{"compound": "Tl4PbTe3", "space_group": "I4/mcm, No. 140", "system": "r2SCAN+rVV10 optimized structure", "method": "HSE06 hybrid DFT", "computed minimum direct band gap [eV]": 0.37, "expt.": "band gap = 0.19 eV (tetragonal, single crystal, ellipsometry / UV-vis diffuse reflectance)"}
{"compound": "Li2O", "space_group": "Fm-3m", "method": "optB88-vdW", "elastic tensor component C33 [GPa]": 208, "elastic tensor component C44 [GPa]": 60.5, "elastic tensor component C66 [GPa]": 60.5, "expt.": "C44 = 67 GPa"}
{"compound": "rock-salt RbF", "space_group": "Fm-3m", "method": "DFT (PBEsol)", "E_form [eV/atom]": -2.7, "expt.": "formation enthalpy = -549 kJ/mol, or -2.85 eV/atom (298 K)"}
{"compound": "δ-Y2S3", "space_group": "P2_1/m, No. 11", "method": "revTPSS", "atomic volume [A^3/atom]": 24, "expt.": "volume = 23.57 Å³/atom (293 K, diffraction)"}
{"compound": "Ba3Bi2TeO9", "space_group": "P-3c1", "method": "DFT (PBE)", "computed E_gap [eV]": 2.2}
{"compound": "CuH", "space_group": "P63mc", "method": "B3LYP", "computed minimum direct band gap [eV]": 3.19}
{"compound": "LaIn3", "space_group": "Pm-3m", "method": "optB88-vdW", "a-axis lattice constant [Å]": 4.787, "expt.": "a = 4.739 Å"}
{"compound": "filled skutterudite CeFe4P12", "space_group": "Im-3", "method": "BEEF-vdW", "a-axis lattice constant [Å]": 7.799, "expt.": "a = 7.792 Å (filled skutterudite, X-ray diffraction)"}
{"compound": "BiTeCl", "space_group": "P6_3mc, No. 186", "system": "r2SCAN+rVV10 optimized structure", "method": "G0W0@r2SCAN, plus r2SCAN's shift by spin-orbit coupling", "computed minimum direct band gap [eV]": 1.22, "expt.": "band gap = 0.77 eV (an absorption edge that doping may raise slightly, at 5 K, by infrared transmission, on thin flakes)"}
{"compound": "berndtite (SnS2)", "space_group": "P-3m1, No. 164", "method": "DFT (PBE)", "optical dielectric constant": 5.85, "expt.": "electronic permittivity = 5.7 (along c)"}
{"compound": "L21 Ni2NbGa", "method": "PBE0", "atomic volume [A^3/atom]": 13}
{"compound": "ZnB12O14(OH)10", "space_group": "P2_1/c, No. 14", "method": "r2SCAN+rVV10", "a-axis lattice constant [Å]": 11.416, "unit-cell parameter b [Å]": 8.519, "c [Å]": 8.615, "lattice angle β [°]": 102.65}
{"compound": "K2CuNbS4", "space_group": "Fddd, No. 70", "method": "LAK", "atomic volume [A^3/atom]": 27, "expt.": "volume = 26.50 Å³/atom (diffraction)"}
{"compound": "alpha-ZnMoO4", "method": "DFT (PBEsol)", "E_form [eV/atom]": -1.8, "expt.": "formation enthalpy = -1139.7 kJ/mol"}
{"compound": "rutile ZnF2", "space_group": "P42/mnm", "method": "r2SCAN+rVV10", "E_form [eV/atom]": -2.6, "expt.": "formation enthalpy = -764.9 kJ/mol (298 K)"}
{"compound": "K4Si23 clathrate", "method": "HSEsol", "E_form [eV/atom]": 0.0}